Calculated properties

compound; space group; system; functional; remark; result; experiment
Y2AsO; R-3m; -; r²SCAN+rVV10; -; WF of the most easily formed facet in its most stable termination 3.59 eV; -
NiFe8Ga7Te8O48; C2; -; HSE06; -; ΔE_f -1.4 eV atom⁻¹; -
BaSr2Ca2F10; I4/mmm; -; r²SCAN; -; "density 4.10 g/cm3; energy above the convex hull of competing phases 32 meV per atom; energy of cohesion 5.44 eV atom⁻¹"; -
orthorhombic La-4310; Cmce; -; r²SCAN; the magnetic order is undecided; magnetic moment 0.2 μ_B/atom; -
Sc4V23FeGe24; C2; -; PBEsol; -; "modulus of rigidity 108 GPa; Young modulus 264 GPa"; -
N2O4; P21/c; -; r²SCAN+rVV10; -; "density 2.09 g/cm3; energy above the convex hull of competing phases -65 meV per atom; energy of cohesion 3.70 eV atom⁻¹"; N2O4 (solid, Im-3): density = 1.979 g/cm³ (78 K)
GaSnSbO6; P4_2nm; -; r²SCAN; -; average volume per atom 11 Å³/atom; -
ScNiGa; C2/m; -; r²SCAN; -; bulk modulus B 117 GPa; -
barium manganese tetrafluoride (BaMnF4); Cmc2_1; (0 4 1) slab; r²SCAN+U; -; surface energy 0.5 J/m^2; -
Nd2RhSi3; P6/mmm; -; r²SCAN+rVV10; -; bulk modulus B 108 GPa; -
Gd2Si2O7; P-1; (001) surface; r²SCAN; -; "EA (semi-local DFT) 2.61 eV; ionisation potential from a semi-local functional 6.99 eV"; -
CrCoGa2; Fm-3m; -; r²SCAN; -; ΔE_f -0.1 eV atom⁻¹; -
Na2ZnSe2; Ibam; -; HSE06; -; "calculated smallest valence-to-conduction band separation at the same k-point 2.81 eV; calculated electronic band gap E_g with SOC included 2.69 eV; density 3.73 g/cm3; energy above the convex hull of competing phases 6 meV per atom"; band gap = 2.9 eV (powder, diffuse reflectance)
(0 1 0) Ca2CrO4 surface; Pbca; -; r²SCAN+U; -; surface energy 0.9 J/m^2; -
Hf3As4; I-43d; -; r²SCAN+rVV10; -; "density 10.51 g/cm3; energy above the convex hull of competing phases 116 meV per atom; energy of cohesion 5.55 eV atom⁻¹; DOS at the Fermi level 0.10 per eV per atom"; -
V6GaSi; Pm-3; -; r²SCAN; -; ΔE_f -0.4 eV atom⁻¹; -
ordered Hf0.75Zr0.25O2; I-42m; -; r²SCAN; -; "density 9.37 g/cm3; energy above the convex hull of competing phases 43 meV per atom; energy of cohesion 7.70 eV atom⁻¹"; -
Zr4RuTe4; I4/m; -; r²SCAN; the magnetic order is undecided; "maximum local magnetic moment 1.26 μ_B; saturation magnetization 0.00 T; absolute value of the spin polarization at E_F 0.00 %"; -
Ta4Ni2N; Fd-3m; neutral nitrogen vacancy (V_N); r²SCAN; -; change in total supercell magnetisation on introducing a vacancy 0.00 μ_B; -
CaCo3(P2O7)2; P2_1/c; -; r²SCAN+U; -; "modulus of rigidity 51 GPa; Young modulus 132 GPa"; -
Cu2SnTe3; Cc; -; r²SCAN+rVV10; -; calculated bandgap 0.0 eV; -
(0 1 1) TiAsTe surface; Immm; -; r²SCAN; on (011), N next to Ti, H to As and Ti; energy of dissociatively adsorbed NH3 with adjacent fragments, using the r²SCAN functional 1.12 eV; -
HgIn4As4Se; R3m; -; r²SCAN; -; average volume per atom 29 Å³/atom; -
scandium sesquioxide (Sc2O3); R-3c; selenium at an interstitial site (Se_i); r²SCAN; with the framework broken; Se binding energy (one added atom) -5.74 eV; -